Computed values

| Crystal | Symmetry | Functional | Result | measured |
|---|---|---|---|---|
| PdRuMoO6 | P1 | DFT (r2SCAN) | formation energy -1.39 eV per atom | - |
| NaMoSi2O6 | C2/c | hybrid DFT (HSE06) | theoretical least direct gap 3.91 eV | - |
| Ni2CoMoO6 | P2/c | r2SCAN+U | formation energy -1.45 eV per atom | - |
| Nb2ReCoB3(113) surface | Cmcm | DFT (r2SCAN) | work function 4.59 eV | - |
| bismuth(III) oxide | Pnma | DFT (r2SCAN) | volume 15.3 Å³ per atom | Bi2O3 (P-421c): volume 16.88 Å³/atom (diffraction) |
| NaTaWN4 | P4/nmm | DFT (r2SCAN) | density 8.02 g/cm³; energy above competing phases 215 meV/atom; cohesive energy 5.79 eV/atom; states at Fermi level 0.12 per eV per atom | - |
| VMnC | Pmn21 | DFT (r2SCAN) | formation energy -0.28 eV per atom | - |
| ZnScO | P-3 | DFT (r2SCAN) | formation energy -2.17 eV per atom | - |
| Sc4O5 | I4/m | DFT (r2SCAN) | theoretical band gap 0.00 eV | - |
| Ba2PdThO6 | R-3 | G0W0 with the Bethe-Salpeter equation (from r2SCAN) | theoretical optical gap by G0W0 and the Bethe-Salpeter equation 2.75 eV; energy of the lowest direct exciton by G0W0 and the Bethe-Salpeter equation 2.78 eV; binding energy of the lowest singlet exciton on G0W0's levels 0.71 eV | - |
| cesium dibromoiodide | Pnma | hybrid DFT (HSE06) | theoretical band gap 3.14 eV | - |
| BaHfTe2 | Pm | DFT (r2SCAN) | formation energy -1.42 eV per atom | - |
| La6MnTe2 | P-62m | DFT (r2SCAN) | density 6.48 g/cm³; energy above competing phases 41 meV/atom; cohesive energy 4.26 eV/atom; states at Fermi level 0.97 per eV per atom | - |
| CuAl2SbO6 | P3 | r2SCAN+rVV10 | theoretical least direct gap 0.10 eV | - |
| NiCoSnO5 | Cc | r2SCAN+U+rVV10 | density 6.32 g/cm³; energy above competing phases 153 meV/atom | - |
| hcp Fe | P63/mmc | DFT (r2SCAN) | formation energy 0.17 eV per atom | - |
| ordered GaTe0.5Se0.5 | Cm | hybrid DFT (HSE06) | theoretical band gap 1.26 eV | GaTe0.5Se0.5 (alloy, monoclinic, C2/m): band gap 1.8 eV (nanostructure, photoluminescence) |
| TaW2N5 | P21/c | DFT (r2SCAN) | volume 10.3 Å³ per atom | - |
| ordered Sr0.375Ca0.625MnO3 | Pm | DFT (r2SCAN) | shear modulus 108 GPa; Young's modulus 273 GPa | - |
| BiScIrO6 | Pnc2 | r2SCAN+rVV10 | magnetic moment 0.00 μB per atom | - |
| BaSnSb2S6 | C2/c | DFT (r2SCAN) | theoretical band gap 2.30 eV | - |
| In11Sn | P6/mmm | DFT (r2SCAN) | density 7.18 g/cm³; cohesive energy 2.44 eV/atom; states at Fermi level 0.46 per eV per atom | - |
| Fe2ScSbS5 | P2_1/m | HSE06+D3 | volume 21.1 Å³ per atom | - |
| Zn2TiMoN4 | P3m1 | DFT (r2SCAN) | formation energy -0.70 eV per atom | - |